LaCuOSe [P4/nmm] was studied in DFT-PBEsol, where its lowest Γ-point phonon frequency excluding acoustic modes (imaginary reported as negative) equals 57.41 cm⁻¹.

K$_{2}$ClBr [R-3m] was studied in HSE06@PBE, where its computed E$_{g}$^dir equals 5.814 eV.

Within rev-vdW-DF2, Nb$_{2}$WMoSe$_{8}$ [Pmm2] (under biaxial strain of -0.5% in the (010) plane) is found to have a cell volume per atom of 21 Å³ per atom.

Within DFT-PBEsol, a two-dimensional crystal of WMoS$_{4}$ is found to have a lowest Γ-point phonon frequency excluding acoustic modes (imaginary reported as negative) of 145.0 cm⁻¹.

In2YAlN4 [P3m1] was studied in DFT-PBEsol, where its ρ equals 5.627 g/cc, its mean NN distance equals 2.070 angstrom, its lattice parameter a equals 3.491 angstrom, its length of lattice vector c equals 11.22 angstrom and its mean distance d$_{avg}$ of the 4 nearest atoms from the Y site equals 2.202 angstrom.

Within DFT (LDA), Ag$_{3}$Cu$_{3}$Al$_{2}$ [Pm] is found to have a mean distance d$_{avg}$ of the 12 nearest atoms from the Al site of 2.685 angstrom.

Within DFT-PBE, spinel CuCr$_{2}$S$_{4}$ (5 GPa) is found to have a N(E) within ~0.4 eV of E$_{F}$ of 0.393 states/eV per atom, a spin polarization near the Fermi level of 81.59 % and a maximum atom-resolved spin moment of 2.657 Bohr magnetons.

Within PW91, Hg$_{2}$SSe [R-3m] is found to have a cell volume per atom of 23 Å³ per atom.

Within DFT (LDA), KLaTiO$_{4}$ [P4/nmm] (+1.6% (001) biaxial strain, out-of-plane dimension fixed) is found to have a computed E$_{g}$^dir of 2.394 eV. In experiments on unstrained KLaTiO4 (P4/nmm), the band gap is 4.09 eV (powder).

Within DFT-PBEsol, Pd4SiGe [P-6m2] is found to have a N(E) within ~0.2 eV of E$_{F}$ of 0.489 states/eV per atom.

W$_{2}$MoCrN$_{4}$ [P3m1] (+2% (10-10) biaxial strain, out-of-plane dimension fixed) was studied in DFT-PBE (remark: doubtful), where its mean NN distance equals 2.144 angstrom, its shortest Cr–X distance (X in the first shell) equals 2.063 angstrom and its d$_{max}$ from Cr to its first coordination shell equals 2.209 angstrom.

cubic Laves phase YAl$_{2}$ was studied in MS2, where its computed E$_{g}$ equals 0.0 eV. As measured, it has a band gap of 0 eV (a metal, no gap).

Within PBE0@PBE, WMoO$_{6}$ [Pm] (uniaxially strained by +2.4% along [010]) is found to have a computed E$_{g}$^dir of 4.347 eV.

TiMoN$_{2}$ [P-3m1] was studied in DFT (LDA) (remark: doubtful), where its average Fermi velocity equals 3.474 10⁵ m/s.

Te [P3221] (at 4 GPa) was studied in WC (remark: doubtful: it includes the strain energy of another functional's geometry), where its enthalpy with the Pm-3m phase taken as zero equals -0.72 meV atom⁻¹.

Within vdW-DF-C09, Ir$_{2}$AgCuAl$_{12}$ [P3m1] (remark: doubtful: it includes the strain energy of another functional's geometry) is found to have a ΔH$_{f}$ of -0.2 eV per atom.